Simulation summary

crystal  symmetry  system  measured  functional  result
delafossite CuGaO2  R-3m  Ru substituting for Ga, 14.3% Ru  undoped CuGaO2 (R-3m): band gap = 2.55 eV (powder, optical absorption)  mBJ  calculated widest gap near the Fermi level 1.184 eV; calculated gap between filled and empty levels 1.184 eV
monoclinic MgGa2SnN4  No. 6  -  -  DD-RSH-CAM  calculated widest gap near the Fermi level 2.571 eV; calculated gap between filled and empty levels 2.571 eV
monoclinic CdHgSSe  No. 8  neutral selenium vacancy (next to 1 Cd and 3 Hg), cell size N_atoms = 32  -  DFT-HSE06  calculated widest gap near the Fermi level 1.500 eV; calculated gap between filled and empty levels 1.500 eV
trigonal YSc2Al3N6  No. 164  -  -  BLYP  calculated widest gap near the Fermi level 0.202 eV; calculated gap between filled and empty levels 0.202 eV
Mg2PN3  Cmc21  Mn substituting for P, 1 in 6  undoped Mg2PN3 (Cmc21): band gap = 5.0 eV (powder, diffuse reflectance)  DD-RSH-CAM  calculated widest gap near the Fermi level 3.135 eV; calculated gap between filled and empty levels 3.135 eV; net spin moment of the cell 2 μB; largest spin moment on one atom 2.789 μB
monoclinic HgWO4 (mercury tungstate)  No. 15  zinc replacing mercury, substituted fraction x = 1/4  -  HISS+SOC  calculated widest gap near the Fermi level 4.512 eV; calculated gap between filled and empty levels 4.512 eV
monoclinic Ga3Al2P2Sb3  No. 8  -  -  DFT-r2SCAN  calculated widest gap near the Fermi level 0.862 eV; calculated gap between filled and empty levels 0.862 eV
geikielite (magnesium titanate)  No. 148  gallium replacing magnesium, substituted fraction x = 1/8  undoped MgTiO3 (geikielite, R-3): band gap = 3.7 eV  DFT-PBEsol  calculated widest gap near the Fermi level 3.420 eV; calculated gap between filled and empty levels 0.032 eV
Cu2CdSiSe4  Pmn21  Ta substituting for Cd, 1 in 4  -  HISS  calculated widest gap near the Fermi level 0.934 eV; calculated gap between filled and empty levels 0.575 eV; net spin moment of the cell 1 μB; largest spin moment on one atom 0.704 μB
monoclinic Sr2LaTaO6  No. 14  -  -  DFT-HSE06  calculated widest gap near the Fermi level 5.319 eV; calculated gap between filled and empty levels 5.319 eV
LiSrCrF6  P312  -  -  DFT-r2SCAN  calculated widest gap near the Fermi level 3.555 eV; calculated gap between filled and empty levels 3.555 eV
hexagonal WMo3S4Se4  No. 187  -  -  HSE06+D3(BJ)  calculated widest gap near the Fermi level 1.155 eV; calculated gap between filled and empty levels 1.155 eV
orthorhombic BaTeS3  No. 62  strontium replacing barium, 12.5% Sr substitution  -  RS-DDH  calculated widest gap near the Fermi level 3.071 eV; calculated gap between filled and empty levels 3.071 eV
SiS (silicon monosulfide)  -  neutral silicon vacancy in a sheet, cell size N_atoms = 48  -  HSEsol  calculated widest gap near the Fermi level 1.067 eV; calculated gap between filled and empty levels 1.067 eV
Cd4SSe3  Pmm2  -  -  DFT-PBEsol  calculated widest gap near the Fermi level 0.563 eV; calculated gap between filled and empty levels 0.563 eV
monoclinic Ga2AlB3As6  No. 8  neutral boron vacancy (site 3 of 3), cell size N_atoms = 48  -  DFT-r2SCAN  calculated widest gap near the Fermi level 0.613 eV; calculated gap between filled and empty levels 0.000 eV